First-principles data

* Mn<sub>2</sub>STe [P-6m2]: DFT-PBE magnetic moment per atom 0.00 Bohr magnetons per atom
* Pb4P [I4/mmm]: PET-MAD-S 1.6 (machine-learned potential) min. optical phonon freq. at Γ (imag. as negative) -37.10 cm-1
* CdZrO3 [R3c]: MACE-MPA-0 (machine-learned potential) K<sub>0</sub> 159 GPa
* NaLaTi<sub>2</sub>O<sub>6</sub> [P4/mmm]: DFT-PBEsol formation energy per atom -3.13 eV atom⁻¹
* anatase TiO<sub>2</sub>, +0.75% biaxial strain in the (001) plane: DFT-PBEsol strain perpendicular to the (001) plane -1.095 %
* LiMg14SbO16 [P4/mmm], -1.5% biaxial strain in the (110) plane: PET-OMAD-S (machine-learned potential) volume 9.6 Å^3/atom
* W<sub>5</sub>Re<sub>12</sub>Fe<sub>12</sub> [I-43m]: DFT-PBE calculated k-mesh bandgap (can be wider than the actual bandgap, values under 0.1 eV given as 0) 0.00 eV
* ZrO<sub>2</sub> [P4<sub>2</sub>/nmc], +1% uniaxial strain along [110]: DFT-PBEsol (remark: without LO-TO splitting) highest Γ-point phonon frequency 639 cm-1 [measured: unstrained ZrO2 (tetragonal, P42/nmc): highest zone-centre phonon 648 cm⁻¹ (powder, Raman spectroscopy)]
* matlockite-type BiOCl, +3% uniaxial strain along [110]: HSE06@PBE calculated band gap 3.56 eV [measured: unstrained BiOCl (P4/nmm): band gap 3.2 eV (indirect)]
* Ni3Ag2Cu3In4 [P3m1]: MACE-MPA-0 (machine-learned potential) formation energy per atom 0.03 eV atom⁻¹
* TaSn<sub>2</sub>S<sub>3</sub>Se<sub>3</sub> [P3m1], on the lattice of VSn2S3Se3: DFT-PBE D(E) averaged from about 0.2 eV below to about 0.2 eV above E<sub>F</sub> 0.236 states/eV per atom
* La<sub>5</sub>YO<sub>9</sub> [P3m1]: MACE-MPA-0+D3(BJ) (machine-learned potential) volume 15.7 Å^3/atom
* Ge3Si3N8 [Pm], +1.5% biaxial strain in the (001) plane: DFT (LDA) hole effective mass (harmonic mean over directions) 1.099 m₀
* HfZrO4 [P-3m1], +2.25% shear strain between [1-100] and [11-20]: HSE06@PBE calculated smallest direct gap 6.242 eV
* La<sub>2</sub>ScAlO<sub>6</sub> [Fm-3m], on the lattice of La2FeAlO6: DFT-PBEsol average nearest-neighbor distance 1.995 Å, average distance from the Sc site to its 6 nearest neighbors 1.963 Å
* Mg<sub>2</sub>AsCl [R3m], on the lattice of Mg2PCl: DFT-HSE06 calculated smallest direct gap 0.588 eV
* TiPBr [P-6m2], +1.5% biaxial strain in the (0001) plane: r²SCAN+rVV10 E(ε) − E(0) 4.570 meV per atom, mean in-plane stress (negative in compression) 2.244 GPa
* Fe [I4/mmm]: r²SCAN+rVV10 D(E) averaged from about 0.4 eV below to about 0.4 eV above E<sub>F</sub> 1.087 states/eV per atom, maximum site-projected spin moment 2.461 Bohr magnetons [measured: Fe (γ (fcc)): ordered moment 0.7 μB (for Fe, precipitates in fcc copper, 1.5-4.6 K, neutron diffraction)]
* Ga3AlPAs3 [Amm2]: DFT (LDA) m<sub>e</sub>* 0.07 m₀
* TaNbW<sub>2</sub> [F-43m]: DFT-r2SCAN calculated band gap 0.00 eV
* SbGaPAs [R3m]: DFT-PBEsol D(E) averaged from about 0.2 eV below to about 0.2 eV above E<sub>F</sub> 0.233 states/eV per atom, average electron speed at the Fermi level 4.161 10⁵ m/s
* AgCu<sub>2</sub>Sn [Amm2]: DFT-PBEsol calculated band gap 0.00 eV
* CaOsO2Se [P4/mmm], at 12 GPa: MACE-MPA-0 (machine-learned potential) volume 14.5 Å^3/atom
* AgAsF<sub>4</sub> [Cmmm], on the lattice of AgSbF4: DFT-PBE calculated band gap 1.28 eV
* Co<sub>4</sub>Pd [Cmcm], +1.5% uniaxial strain along [100]: MEAM (force field) E(ε) − E(0) 2.498 meV per atom, stress along the uniaxial loading direction (positive for tension) 4.396 GPa
* In<sub>4</sub>GaAlP<sub>6</sub> [Cm], -1.5% uniaxial strain along [100]: DFT-PBEsol volume 23.4 Å^3/atom
* CsI [Fm-3m], -3% biaxial strain in the (001) plane: PET-MAD-S 1.6 (machine-learned potential) E(ε) − E(0) 8.882 meV per atom, mean in-plane stress (negative in compression) -0.893 GPa
* GaP [P6<sub>3</sub>/mmc]: DFT-PBEsol D(E) averaged from about 0.2 eV below to about 0.2 eV above E<sub>F</sub> 0.362 states/eV per atom, relative energy vs. the sphalerite-type polymorph 386.1 meV per atom
* TiTaCN [P3m1]: PET-OMat-S (machine-learned potential) Voigt–Reuss–Hill shear modulus 122.1 GPa, Hill-averaged Young's modulus 316.3 GPa, C11 459.6 GPa, C12 144.0 GPa, C13 114.1 GPa, C33 672.7 GPa
* Ga<sub>4</sub>TeSe<sub>2</sub>S [P3m1]: MACE-MPA-0+D3(BJ) (machine-learned potential) formation energy per atom -0.53 eV atom⁻¹
* In3Au5Se4 [C2/m]: DFT-PBEsol (remark: doubtful) D(E) averaged from about 0.4 eV below to about 0.4 eV above E<sub>F</sub> 0.176 states/eV per atom
* FePtPdNi [Pmmm]: PET-OMat-S (machine-learned potential) min. optical phonon freq. at Γ (imag. as negative) 113.7 cm-1